DFT results

hexagonal InY2RbS4 in P-6m2 by DFT (r2SCAN) (remark: without LO-TO splitting) -> highest phonon wavenumber at q = 0 (without LO–TO splitting) 311 cm-1
orthorhombic Ca2PF in Pmmn, +2% biaxial strain parallel to (001) by hybrid DFT (HSE06) (remark: without LO-TO splitting) -> highest phonon wavenumber at q = 0 (without LO–TO splitting) 327 cm-1
tetragonal MgKRbH4 in I4mm, under an applied pressure of 5 GPa by PBEsol+D4 (remark: without LO-TO splitting) -> highest phonon wavenumber at q = 0 (without LO–TO splitting) 1393 cm-1
tetragonal AuKSe2 in P4/mbm by PET-MAD-S 1.6 (machine-learned potential) (remark: without LO-TO splitting) -> highest phonon wavenumber at q = 0 (without LO–TO splitting) 225 cm-1 [experiment: highest zone-centre phonon 231 cm⁻¹ (far-infrared absorption)]
Hf3Nb5Ru4 in I4/mmm, +2% uniaxial strain along [001], other dimensions held by DFT (r2SCAN) (remark: without LO-TO splitting) -> highest phonon wavenumber at q = 0 (without LO–TO splitting) 228 cm-1
monoclinic PbLi2GeS3Se in Cm, +2% biaxial strain parallel to (010) by DFT-PBEsol (remark: without LO-TO splitting) -> highest phonon wavenumber at q = 0 (without LO–TO splitting) 378 cm-1
rhombohedral ZrPbO3 in R-3 by DFT-PBEsol (remark: without LO-TO splitting) -> highest phonon wavenumber at q = 0 (without LO–TO splitting) 631 cm-1
hexagonal WNbSe2Te2 in P-6m2 by rVV10 (remark: without LO-TO splitting) -> highest phonon wavenumber at q = 0 (without LO–TO splitting) 268 cm-1
MoN in P63/mmc, +2.4% biaxial strain in the (10-10) plane, other dimensions held by PET-OMAD-S (machine-learned potential) (remark: without LO-TO splitting) -> highest phonon wavenumber at q = 0 (without LO–TO splitting) 574 cm-1
triclinic AlInLi2SeS3 in P1, +0.8% biaxial strain parallel to (001) by DFT (r2SCAN) (remark: without LO-TO splitting) -> highest phonon wavenumber at q = 0 (without LO–TO splitting) 430 cm-1
monoclinic Al3GaPN3 in Pm by DFT (r2SCAN) (remark: without LO-TO splitting) -> highest phonon wavenumber at q = 0 (without LO–TO splitting) 704 cm-1
tetragonal PtMnO4 in I41md by SevenNet-l3i5 (machine-learned potential) (remark: not the ground state; without LO-TO splitting) -> highest phonon wavenumber at q = 0 (without LO–TO splitting) 704 cm-1
monoclinic MoPb2CaO6 in C2/m by DFT-PBEsol (remark: without LO-TO splitting) -> highest phonon wavenumber at q = 0 (without LO–TO splitting) 756 cm-1
rhombohedral GaAlN2 in R3m, +1.6% biaxial strain parallel to (0001) by DFT (r2SCAN) (remark: without LO-TO splitting) -> highest phonon wavenumber at q = 0 (without LO–TO splitting) 788 cm-1
Al5B2P2As5 in R3m by PET-MAD-S 1.6 (machine-learned potential) (remark: without LO-TO splitting) -> highest phonon wavenumber at q = 0 (without LO–TO splitting) 683 cm-1
rhombohedral Cr2NbC2 in R-3m, uniaxially strained by +0.75% along [1-100] by DFT (r2SCAN) (remark: without LO-TO splitting) -> highest phonon wavenumber at q = 0 (without LO–TO splitting) 608 cm-1
rhombohedral Ge5Si3 in R3m, uniaxially strained by +1.2% along [11-20] by DFT (r2SCAN) (remark: without LO-TO splitting) -> highest phonon wavenumber at q = 0 (without LO–TO splitting) 408 cm-1
Ga2AlB2P5 in R3m, on the lattice of Ga2AlB2As5 by PET-OMat-S (machine-learned potential) (remark: without LO-TO splitting) -> highest phonon wavenumber at q = 0 (without LO–TO splitting) 677 cm-1
orthorhombic In2AgCu3Au2 in C222 by DFT-PBEsol (remark: without LO-TO splitting) -> highest phonon wavenumber at q = 0 (without LO–TO splitting) 188 cm-1
orthorhombic GaIn2YN4 in Pmm2 by DFT (r2SCAN) (remark: without LO-TO splitting) -> highest phonon wavenumber at q = 0 (without LO–TO splitting) 645 cm-1
monoclinic GaFe5 in C2/m, uniaxial strain ∥ [010]: +2.4%, transverse dimensions constant by PET-OMat-S (machine-learned potential) (remark: without LO-TO splitting) -> highest phonon wavenumber at q = 0 (without LO–TO splitting) 304 cm-1
rhombohedral BaPO3 in R3m by MACE-MPA-0 (machine-learned potential) (remark: without LO-TO splitting) -> highest phonon wavenumber at q = 0 (without LO–TO splitting) 1128 cm-1
cubic PdRuSi in F-43m by PET-OMAD-S (machine-learned potential) (remark: without LO-TO splitting) -> highest phonon wavenumber at q = 0 (without LO–TO splitting) 368 cm-1
rhombohedral Al3ZnTi2 in R-3m by HISS (remark: doubtful: a missing or small moment may come from starting with too little spin, or none; without LO-TO splitting) -> highest phonon wavenumber at q = 0 (without LO–TO splitting) 553 cm-1